diamond cubic silicon (Fd-3m) / DFT (r2SCAN) / bulk modulus K: 98 GPa [observed: bulk modulus 98.8 GPa (isothermal)]
Ca3BaO (Pm-3m) / revPBE+D3(BJ) / bulk modulus K: 26 GPa
ZrTaN2 (P-6m2) / DFT (PBE) / bulk modulus K: 287 GPa
YLuO3 (R32) / SevenNet-0 (machine-learned potential) / bulk modulus K: 148 GPa
defect chalcopyrite cadmium thiogallate / DFT (PBEsol) / bulk modulus K: 41 GPa
Pd2Ni2GeSi3 (Pm) / SevenNet-l3i5 (machine-learned potential) / bulk modulus K: 150 GPa
HfSe2 (hafnium diselenide) (Pa-3) / PBE+D3(BJ) / bulk modulus K: 91 GPa
CaGe2 (calcium digermanide) (P-3m1) / MACE-MPA-0 (machine-learned potential) / bulk modulus K: 52 GPa
Ga2AlN3 (P3m1) / PET-MAD-S 1.6 (machine-learned potential) / bulk modulus K: 195 GPa
Ni2PI (P-6m2) / vdW-DF-cx / bulk modulus K: 99 GPa
Li2ZrMoO6 (R3) / PET-OMAD-S (machine-learned potential) / bulk modulus K: 101 GPa
Fe2Au3Ni3 (P-4m2) / EAM (force field) / bulk modulus K: 137 GPa
Pb4S2SeTe (P2/m) / PET-MAD-S 1.6 (machine-learned potential) / bulk modulus K: 48 GPa
LiAlSe2 (lithium aluminum selenide) (R3m) / PBE+D3(BJ) / bulk modulus K: 40 GPa
TiN (titanium mononitride) (Fm-3m), same cell size and shape as ScN / DFT (PBEsol) / bulk modulus K: 129 GPa [observed: unstrained TiN (Fm-3m): bulk modulus 277 GPa]
Ge3Sb4 (P31c) / SevenNet-l3i5 (machine-learned potential) / bulk modulus K: 22 GPa
CdZnSn2O6 (R3) / DFT-LDA / bulk modulus K: 164 GPa
rocksalt tin antimonide / DFT (PBE) / bulk modulus K: 51 GPa
face-centered cubic magnesium metal / MACE-MPA-0 (machine-learned potential) / bulk modulus K: 35 GPa [observed: Mg (hcp, P63/mmc): bulk modulus 35.5 GPa (from elastic constants)]
bcc chromium metal / SevenNet-l3i5 (machine-learned potential) / bulk modulus K: 256 GPa [observed: bulk modulus 160 GPa (bcc)]
Mo2Pt (R32) / MACE-MPA-0 (machine-learned potential) / bulk modulus K: 251 GPa
Sc2CN (R-3m) / DFT-LDA / bulk modulus K: 196 GPa
Mg2Pt3Zn (R-3m) / MACE-MPA-0 (machine-learned potential) / bulk modulus K: 126 GPa
Cr2MnFe (P4/mmm) / PET-OMat-S (machine-learned potential) / bulk modulus K: 159 GPa